Calculated properties

HSE06+D3(BJ) predicts that ordered SnSe$_{0.25}$S$_{0.75}$Te (space group Cm) (shear strain of +3.6% between the [010] and [100] directions) has a computed band gap of 0.0 eV. r2SCAN meta-GGA predicts that alpha-Al$_{4}$SiC$_{4}$ (-2% strain applied along the [0001] axis) has a computed band gap of 1.5 eV. As measured, unstrained Al4SiC4 (hexagonal wurtzite-type Al4SiC4, P63mc) has a band gap of 2.5 eV (phase modulated spectroscopic ellipsometry). HSE03 predicts that FeCoPd$_{6}$ (space group P4/mmm) (-2.25% biaxial (001) strain at constant perpendicular cell length) has a computed band gap of 0.0 eV. HSE06 hybrid DFT gives LiAgAlInS$_{4}$ (space group I$\bar{4}$) a computed band gap of 3.0 eV. DFT (PBEsol) predicts that Rh2CoGe (space group I4/mmm) (on the lattice of Rh2CoPb) has a computed band gap of 0.0 eV. HSE06 hybrid DFT gives NbW3Se5Te3 (space group P3m1) (+3% uniaxial strain along [0001]) a computed band gap of 0.0 eV. HSE06 hybrid DFT gives Z-phase TaCrN (space group P4/nmm) a computed band gap of 0.0 eV. r2SCAN meta-GGA predicts that Ni3Cu3Ga2 (space group Pmmm) (-3% biaxial strain in the (010) plane) has a computed band gap of 0.0 eV. evGW0@r2SCAN predicts that copper indium sulfide (CuInS$_{2}$) (space group Fdd2) (I$\bar{4}$-type ordering) has a computed band gap of 0.5 eV. As measured, CuInS2 (chalcopyrite, I-42d) has a band gap of 1.55 eV (single crystal, optical absorption). DD-r2SCANH+SOC predicts that carbon dioxide (CO$_{2}$) (space group Pbcn) has a computed band gap of 12.1 eV. non-SCC DFTB+LJ (tight binding) predicts that 3R-molybdenum disulphide (shear strain of +4.5% between the [1$\bar{1}$00] and [0001] directions) has a computed band gap of 1.9 eV. rev-vdW-DF2 gives Po3As2 (space group R-3m) a computed band gap of 0.0 eV.